Computed values

Compound, Symmetry, System, Method, Remark, Result, expt.
SnPd5Ge, "P4/mmm, #123", -, PET-OMAD-S (machine-learned potential), without LO-TO splitting, ω_max(Γ) 247 1/cm, -
Hg2PbTe3, "P-3m1, #164", -, BLYP, -, DOS within ~0.2 eV of EF 0.350 states/eV per atom, -
Lu4ZrAg5, P4/mmm, -, HSE06 hybrid DFT, -, E_f -0.23 eV atom⁻¹, -
Co4EuSb3, "P4/mmm, #123", -, DFT (PBEsol), -, E_f -0.17 eV atom⁻¹, -
C4Br6, "C2/m, #12", -, rVV10, doubtful, electron effective mass m* 1.51 m₀, -
Cu4Ag3, "I4/mmm, #139", -1% biaxial strain in the (001) plane, MVS, -, DOS within ~0.2 eV of EF 0.287 states/eV per atom, -
C4H6O2S2, P-1, at 1.5 GPa, HSE06+D3, -, computed band gap 3.74 eV, -
CaLi4P2, Cmmm, -, r2SCAN meta-GGA, doubtful: two programs disagree under PBEsol, cell length b 15.29 Å, -
Mn6FeInO2, Fm-3m, -3.6% biaxial strain in the (001) plane, r2SCAN meta-GGA, -, computed band gap 0.00 eV, -
C7H5NS5, "P-1, #2", -1% uniaxial strain along [100], r2SCAN+D3(BJ), -, cell volume per atom 13.6 A^3/atom, -
Sn8Co4Mg4CaSr2Ba, "I4/mmm, #139", -, HSEsol, -, computed band gap 0.00 eV, -
GeCl3F3Si, "C2/m, #12", at 2 GPa, rVV10, -, computed band gap 4.25 eV, -
CaBaPCl, "R3m, #160", -, DFT (PBEsol), -, static k value 15.5, -
C7H6N4S, "P-1, #2", at 0.5 GPa, r2SCAN+D3(BJ), -, relative volume change -3.897 %, -
α-PbO2-type GeO2, -, -, GW (G0W0 from r2SCAN), -, computed band gap 4.61 eV, "GeO2 (rutile, P42/mnm): band gap 4.68 eV"
Rb2O, "Fm-3m, #225", on the lattice of K2O, r2SCAN meta-GGA, -, ν_VRH 0.362; polycrystalline longitudinal sound velocity 4.176 km s⁻¹; polycrystalline transverse sound velocity 1.943 km s⁻¹; ΘD (elastic) 234.3 K, -
orthorhombic TiCdO3, "Pnma, #62", -, DD-r2SCANH, -, computed minimum direct energy gap 3.966 eV, "band gap 2.8 eV (powder, diffuse reflectance)"
Pt3Co, "P4/nmm, #129", -, r2SCAN meta-GGA, doubtful; without LO-TO splitting, ω_max(Γ) 243 1/cm, -
GaAl3In6P10, "Pm, #6", -1.5% biaxial strain in the (100) plane, DFT (PBEsol), -, harmonic average of the effective mass of holes over crystal directions 0.224 m₀; E_strained − E_unstrained 5.079 meV/atom; mean in-plane normal stress in the tension-positive convention -2.332 GPa, -
CTe2, "R-3c, #167", at 1 GPa, PET-OMAD-S+D3(BJ) (machine-learned potential), -, cell volume per atom 21.9 A^3/atom, -
Pt4MnNb5, "P4/mmm, #123", on the lattice of Nb5MnRh4, HSE06 hybrid DFT, -, DOS within ~0.2 eV of EF 0.541 states/eV per atom, -
CoRuZr4, "I422, #97", -, MS2, -, DOS within ~0.2 eV of EF 0.922 states/eV per atom, -
PuPt, Pm-3m, -, MACE-MPA-0 (machine-learned potential), -, GH 17.00 GPa; Hill-averaged Young's modulus 48.37 GPa; energy per atom referenced to the Cmcm structure 48.90 meV/atom; ν_VRH 0.422; polycrystalline longitudinal sound velocity 2.755 km s⁻¹; polycrystalline transverse sound velocity 1.009 km s⁻¹, -
Zr2S2SeTe, "P2_1/m, #11", -, DFT (PBEsol), -, DOS within ~0.4 eV of EF 0.211 states/eV per atom, -